With SCAN, we obtain for Al₅B₂P₂As₅ in R3m, no. 160 (biaxially strained by +3% in the (0001) plane, cell otherwise fixed) a me* of 0.27 m_0. With r2SCAN+rVV10, we obtain for In₃Os in P4₂/mnm, no. 136 a me* of 0.55 m_0. With r2SCAN+rVV10, we obtain for SnTl₂F₂Cl₄ in C2/m, no. 12 a me* of 0.79 m_0. With r²SCAN, we obtain for γ-TeO₂ in P2₁2₁2₁, no. 19 (uniaxial strain ∥ [001]: +1%) a me* of 0.67 m_0. With rVV10, we obtain for C₁₆H₂₂Br₆F₂N₂Si in P-1, no. 2 a me* of 2.16 m_0. With optB88-vdW, we obtain for In₂Al₃P₂Sb₃ in Cm, no. 8 (in the Al₃In₂As₂Sb₃ lattice) a me* of 0.06 m_0. With WC, we obtain for CaBePH in P3m1 a me* of 0.59 m_0. Calculations on Na2PtC6N6 in P-31m with SCAN yield a me* of 3.45 m_0. Calculations on FeBeSi in I4mm, no. 107 with HLE17 (remark: doubtful: the gap is so narrow that the bands may be inverted) yield a me* of 1.69 m_0. Calculations on Pb₃O₄ in P4₂/mbc, no. 135 ((100) biaxial strain, ε = -1%) with r²SCAN yield a me* of 0.38 m_0. Calculations on C4H9Cl2F3O3PTeSb in P21/c with r2SCAN+D3(BJ)-ATM yield a me* of 1.35 m_0. Calculations on NbTa₃O₁₀ in Cm, no. 8 ((001) biaxial strain, ε = -0.8%) with vdW-DF-cx (remark: doubtful) yield a me* of 0.48 m_0. Calculations on C2H10N2O5 in P21212 with TASK yield a me* of 2.35 m_0. With rev-vdW-DF2, we obtain for NiPS₃ in C2/m, no. 12 (uniaxial strain ∥ [100]: +3%) (remark: doubtful: the gap is so narrow that the bands may be inverted) a me* of 1.25 m_0. With r²SCAN, we obtain for pyrite PtN₂ ((001) biaxial strain, ε = +1.6%) a me* of 0.49 m_0. Calculations on TaCs₃Se₄ in I-42m, no. 121 with rSCAN yield a me* of 0.93 m_0. Calculations on Ag3LaGa2O6 in C2/m (-1% uniaxial strain along [100]) with HSE06 yield a me* of 0.40 m_0. Calculations on Pb4H6Cl10Si4 in P-1 with LDA (remark: doubtful) yield a me* of 1.53 m_0. With HSE06+D3, we obtain for C₃H₃N₇O₃ in P-1, no. 2 ((100) biaxial strain, ε = -1.6%) a me* of 7.74 m_0. With PBEsol, we obtain for Ga₂Al₂ScN₅ in Imm2, no. 44 a me* of 0.29 m_0. Calculations on Au₂CaGeS₂Se₂ in C2, no. 5 ((100) biaxial strain, ε = -2.4%) with r2SCAN+D3(BJ) yield a me* of 0.29 m_0. Calculations on B1 AlN (uniaxial strain ∥ [110]: -3%) with PBEsol (remark: doubtful) yield a me* of 0.37 m_0. With rSCAN, we obtain for BiF₃ in P6₃/mmc, no. 194 a me* of 1.90 m_0. With PBEsol, we obtain for Ti₂SnCaO₆ in P4mm, no. 99 (remark: doubtful) a me* of 0.87 m_0. Calculations on Ti₃Sr₂O₈ in C2/m, no. 12 with r²SCAN (remark: doubtful) yield a me* of 2.17 m_0. With r2SCAN+rVV10, we obtain for PdGeS₂Se in C2/m, no. 12 (biaxially strained by +1.5% in the (010) plane, cell otherwise fixed) a me* of 0.43 m_0. With PBEsol, we obtain for wurtzite ZnTe a me* of 0.09 m_0. In experiments on ZnTe (F-43m), the electron mass is 0.13 m_e. Calculations on InAlCdS₂Te₂ in C2, no. 5 with r²SCAN yield a me* of 0.21 m_0. Calculations on C₇Br₉N in Fdd2, no. 43 with rVV10 (remark: doubtful) yield a me* of 3.59 m_0. With PBEsol, we obtain for orthorhombic MgSiN2 in Pna21 (+1.6% uniaxial strain along [001]) a me* of 0.35 m_0. With r²SCAN, we obtain for TaBa₅Sb₃O₁₅ in P3m1, no. 156 a me* of 0.44 m_0. Calculations on PbBeNa₂P₂ in P3m1, no. 156 with r²SCAN yield a me* of 0.43 m_0.